Calculated properties

compound; symmetry; case; theory; result; measured
Cs2InBiBrCl5; I4mm; -; PBE; "cell length a 8.126 Å; c-axis length 11.84 Å; density 3.596 g/cm3; average distance from each atom to its closest neighbor 2.986 Å"; -
MoAg; Cmmm; -1.6% biaxial strain in the (100) plane; r²SCAN; "cell length a 3.469 Å; cell parameter along the b axis 4.004 Å; c-axis length 4.637 Å; density 10.51 g/cm3; average distance from each atom to its closest neighbor 2.649 Å; shortest bond length from Mo to its first coordination sphere 2.649 Å"; -
ordered Sc0.6Ga0.4N; #12; (100) in-plane biaxial strain of -0.75%; PBEsol; "cell length a 10.29 Å; cell parameter along the b axis 3.086 Å; c-axis length 7.484 Å; density 5.477 g/cm3; average distance from each atom to its closest neighbor 2.146 Å; shortest bond length from Sc to its first coordination sphere 2.154 Å"; -
kalsilite (KAlSiO4); #173; (0001) in-plane biaxial strain of +1%; PBEsol; "cell length a 5.210 Å; c-axis length 8.780 Å; density 2.545 g/cm3; average distance from each atom to its closest neighbor 1.836 Å; shortest bond length from O to its first coordination sphere 1.625 Å; longest center-to-vertex distance in the O coordination polyhedron 1.755 Å"; unstrained KAlSiO4 (kalsilite, hexagonal, P63): a = 5.16, c = 8.703 Å, density = 2.61 g/cm³ (specific gravity of mineral)
trechmannite (AgAsS2); -; (0001) in-plane biaxial strain of +1%; PBEsol; "cell length a 13.88 Å; c-axis length 8.859 Å; density 4.994 g/cm3; average distance from each atom to its closest neighbor 2.339 Å; shortest bond length from Ag to its first coordination sphere 2.541 Å; longest center-to-vertex distance in the Ag coordination polyhedron 2.711 Å"; "unstrained AgAsS2 (R-3): a = 13.98, c = 9.12 Å (diffraction); unstrained AgAsS2 (trechmannite, R-3): density = 4.77 g/cm³ (synthetic, X-ray density)"
HgZn3Te4; P3m1; +3% biaxial strain in the (11-20) plane; r²SCAN; "cell length a 4.464 Å; c-axis length 14.95 Å; density 5.997 g/cm3; average distance from each atom to its closest neighbor 2.708 Å; shortest bond length from Zn to its first coordination sphere 2.687 Å; longest center-to-vertex distance in the Zn coordination polyhedron 2.732 Å"; -
GeCO4; #9; -; PBE; "cell length a 10.22 Å; cell parameter along the b axis 7.659 Å; c-axis length 4.192 Å; density 3.257 g/cm3; average distance from each atom to its closest neighbor 1.520 Å; interaxial angle β in the conventional cell 112.5 °"; -
TaWMo2N4; #156; -; PBEsol; "cell length a 2.846 Å; c-axis length 11.45 Å; density 12.67 g/cm3; average distance from each atom to its closest neighbor 2.152 Å; shortest bond length from N to its first coordination sphere 2.125 Å; longest center-to-vertex distance in the N coordination polyhedron 2.256 Å"; -
PbSrTi2O6; #99; ε_[110] = -3%, uniaxial; PBEsol; "cell length a 3.849 Å; c-axis length 8.062 Å; density 6.769 g/cm3; average distance from each atom to its closest neighbor 2.034 Å; shortest bond length from O to its first coordination sphere 1.821 Å; longest center-to-vertex distance in the O coordination polyhedron 2.200 Å"; -
RuCo4Si10; #12; ε_[010] = -1.5%, uniaxial; PBE; "cell length a 12.30 Å; cell parameter along the b axis 3.752 Å; c-axis length 9.266 Å; density 5.202 g/cm3; average distance from each atom to its closest neighbor 2.306 Å; shortest bond length from Co to its first coordination sphere 2.280 Å"; -
CuAl2-type CrSb2; I4/mcm; no spin; PBE; "cell length a 6.475 Å; c-axis length 5.603 Å; density 8.355 g/cm3; average distance from each atom to its closest neighbor 2.805 Å"; CrSb2 (loellingite, Pnnm): density = 7.25 g/cm³ (80 K)
In3Al3AsSb5; #25; (001) in-plane biaxial strain of +1%; r²SCAN; "cell length a 4.479 Å; cell parameter along the b axis 4.496 Å; c-axis length 18.64 Å; density 4.907 g/cm3; average distance from each atom to its closest neighbor 2.689 Å; shortest bond length from Sb to its first coordination sphere 2.683 Å"; -
MgHf2O5; #63; -; PBEsol; "cell length a 3.935 Å; cell parameter along the b axis 10.26 Å; c-axis length 10.36 Å; density 7.329 g/cm3; average distance from each atom to its closest neighbor 2.008 Å; shortest bond length from O to its first coordination sphere 1.966 Å"; -
TbCr4In8; #42; -; PBE; "cell length a 5.951 Å; cell parameter along the b axis 13.71 Å; c-axis length 13.75 Å"; -
NaLiNb2O6; #146; (0001) in-plane biaxial strain of +1%; PBE; "cell length a 5.447 Å; c-axis length 13.94 Å; density 4.336 g/cm3; average distance from each atom to its closest neighbor 1.963 Å; shortest bond length from Li to its first coordination sphere 2.173 Å; longest center-to-vertex distance in the Li coordination polyhedron 2.338 Å"; -
Co3NiSi4; R3; -0.75% biaxial strain in the (0001) plane; PBEsol; "cell length a 6.169 Å; c-axis length 7.694 Å; density 6.834 g/cm3; average distance from each atom to its closest neighbor 2.296 Å; shortest bond length from Si to its first coordination sphere 2.286 Å; longest center-to-vertex distance in the Si coordination polyhedron 2.736 Å"; -
TiTaSi2; #187; -; PBE; "cell length a 2.943 Å; c-axis length 8.299 Å; density 7.601 g/cm3; average distance from each atom to its closest neighbor 2.668 Å"; -
PtAuIn4; R-3m; +1.5% biaxial strain in the (0001) plane; PBEsol; "cell length a 4.624 Å; c-axis length 22.01 Å; density 10.41 g/cm3; average distance from each atom to its closest neighbor 2.763 Å; shortest bond length from Pt to its first coordination sphere 2.720 Å; longest center-to-vertex distance in the Pt coordination polyhedron 2.793 Å"; -
SnGeSi2O8; Pmmm; -; PBEsol; "cell length a 2.867 Å; cell parameter along the b axis 6.264 Å; c-axis length 6.274 Å; density 5.533 g/cm3; average distance from each atom to its closest neighbor 1.840 Å; shortest bond length from O to its first coordination sphere 1.804 Å"; -
FePS3 (iron thiophosphate); #12; (001) in-plane biaxial strain of +0.75%; rVV10; "cell length a 5.995 Å; cell parameter along the b axis 10.43 Å; c-axis length 6.672 Å; density 3.058 g/cm3; average distance from each atom to its closest neighbor 2.155 Å; shortest bond length from Fe to its first coordination sphere 2.513 Å"; "FePS3 (ambient monoclinic (HP 0), C2/m): a = 5.943, b = 10.299, c = 6.716 Å (300 K, synchrotron powder XRD, on the paper's own axes); unstrained FePS3 (C2/m): density = 3.1 g/cm³ (X-ray density, X-ray diffraction)"
BiFeO2F2; #15; -; PBE+U; "cell length a 12.05 Å; cell parameter along the b axis 5.092 Å; c-axis length 5.820 Å; interaxial angle β in the conventional cell 102.5 °"; -
SiC3; #115; (001) in-plane biaxial strain of +1.5%; PBEsol; "cell length a 2.824 Å; c-axis length 4.071 Å; density 3.279 g/cm3; average distance from each atom to its closest neighbor 1.700 Å; shortest bond length from C to its first coordination sphere 1.655 Å; longest center-to-vertex distance in the C coordination polyhedron 1.835 Å"; -
ordered MoS0.5Se1.5; -; 2D sheet; r²SCAN; "cell length a 3.284 Å; cell parameter along the b axis 5.686 Å; average distance from each atom to its closest neighbor 2.468 Å; thickness excluding van der Waals radii 3.364 Å; shortest bond length from Se to its first coordination sphere 2.525 Å; longest center-to-vertex distance in the Se coordination polyhedron 2.541 Å"; -
HfTiN2; P-6m2; -; r²SCAN; "cell length a 3.045 Å; c-axis length 5.265 Å; density 9.992 g/cm3; average distance from each atom to its closest neighbor 2.184 Å; shortest bond length from Ti to its first coordination sphere 2.172 Å; longest center-to-vertex distance in the Ti coordination polyhedron 2.172 Å"; -
ordered Si0.625Ge0.375; #215; -; PBE; "cell length a 5.565 Å; density 3.451 g/cm3; average distance from each atom to its closest neighbor 2.396 Å; shortest bond length from Ge to its first coordination sphere 2.420 Å; longest center-to-vertex distance in the Ge coordination polyhedron 2.420 Å"; -
YRe2SiC; #63; ε_[100] = -0.75%, uniaxial; PBEsol; "cell length a 3.885 Å; cell parameter along the b axis 10.81 Å; c-axis length 7.250 Å; density 10.93 g/cm3; average distance from each atom to its closest neighbor 2.189 Å; shortest bond length from C to its first coordination sphere 1.931 Å"; -
HfMoN2; #44; ε_[100] = -1%, uniaxial; PBE; "cell length a 2.967 Å; cell parameter along the b axis 11.60 Å; c-axis length 5.100 Å; density 11.45 g/cm3; average distance from each atom to its closest neighbor 2.207 Å; shortest bond length from N to its first coordination sphere 2.192 Å"; -
Sn4C9Si3; #156; (0001) in-plane biaxial strain of +0.8%; rVV10; "cell length a 3.015 Å; c-axis length 27.52 Å; density 5.115 g/cm3; average distance from each atom to its closest neighbor 1.885 Å; shortest bond length from Si to its first coordination sphere 1.851 Å; longest center-to-vertex distance in the Si coordination polyhedron 1.955 Å"; -
ZrSSe; -; sheet; r²SCAN; "cell length a 3.751 Å; cell parameter along the b axis 6.491 Å; average distance from each atom to its closest neighbor 2.603 Å; thickness excluding van der Waals radii 3.181 Å"; -
ordered RuSe1.5Te0.5; #156; -; PBE+D3(BJ); "cell length a 3.457 Å; c-axis length 11.94 Å; density 7.613 g/cm3; average distance from each atom to its closest neighbor 2.513 Å"; -
Mn3AlC; #221; FM; PBE; "cell length a 3.800 Å; density 6.169 g/cm3; average distance from each atom to its closest neighbor 2.057 Å"; Mn3AlC (cubic antiperovskite, Pm-3m): a = 3.856 Å
Mg2PtPd; Fm-3m; -1% uniaxial strain along [111]; r²SCAN; "cell length a 6.273 Å; density 9.420 g/cm3; average distance from each atom to its closest neighbor 2.694 Å; shortest bond length from Pt to its first coordination sphere 2.695 Å; longest center-to-vertex distance in the Pt coordination polyhedron 2.724 Å; average strain perpendicular to the loading direction 0.238 %"; -